{"compound": "C5H6N2O5", "space_group": "P-1, #2", "system": "ε_biax = -1.2% in the (001) plane", "method": "r²SCAN+rVV10", "V/N [Å^3/atom]": 9, "measured": "unstrained C5H6N2O5 (P-1): volume 9.51 Å³/atom (298 K, diffraction)"}
{"compound": "Zn3CdSn2O6", "space_group": "P4mm, #99", "method": "rev-vdW-DF2", "V/N [Å^3/atom]": 15}
{"compound": "MgMn2GeO6", "space_group": "R3, #146", "method": "MACE-MPA-0 (machine-learned potential)", "remark": "not the ground state", "V/N [Å^3/atom]": 10}
{"compound": "RbCuAg2Se2", "space_group": "C2/m, #12", "method": "r²SCAN", "V/N [Å^3/atom]": 30}
{"compound": "Ca2RuO4", "space_group": "Cmce, #64", "system": "8 GPa", "method": "PBEsol", "remark": "doubtful", "V/N [Å^3/atom]": 12, "measured": "Ca2RuO4 (Pbca) at ambient pressure: volume 12.69 Å³/atom (diffraction)"}
{"compound": "Mg2HfBiO6", "space_group": "R3, #146", "method": "PET-MAD-S 1.6 (machine-learned potential)", "V/N [Å^3/atom]": 12}
{"compound": "RuCoSi", "space_group": "P4/nmm", "method": "mBEEF", "remark": "doubtful", "V/N [Å^3/atom]": 12}
{"compound": "NbMn2S6", "space_group": "C2/m, #12", "method": "rVV10", "V/N [Å^3/atom]": 19}
{"compound": "Cu4PbSiS4Se2", "space_group": "Cm, #8", "system": "ε_biax = -3.6% in the (001) plane", "method": "PBEsol", "V/N [Å^3/atom]": 19}
{"compound": "C4H5N3O2", "space_group": "P1", "system": "at 6 GPa", "method": "r²SCAN+D3(BJ)", "V/N [Å^3/atom]": 8, "measured": "C4H5N3O2 (P1) at ambient pressure: volume 9.69 Å³/atom (105 K, diffraction)"}
{"compound": "Sr3RuO6", "space_group": "C2/m, #12", "method": "PBEsol", "V/N [Å^3/atom]": 14}
{"compound": "Sr2CuO2I", "space_group": "R-3m, #166", "system": "ε_biax = -1.6% in the (0001) plane", "method": "WC", "V/N [Å^3/atom]": 23}
{"compound": "SnGe3Se3Te", "space_group": "Amm2, #38", "method": "LDA", "V/N [Å^3/atom]": 24}
{"compound": "La2ZrO2", "space_group": "I4/mmm, #139", "method": "AM05", "V/N [Å^3/atom]": 24}
{"compound": "ScPt5Sb", "space_group": "P4/mmm, #123", "system": "uniaxially strained by +1.2% along [100]", "method": "OFR2", "V/N [Å^3/atom]": 17}
{"compound": "WMn2Ge", "space_group": "P4/mmm", "method": "r²SCAN", "V/N [Å^3/atom]": 13}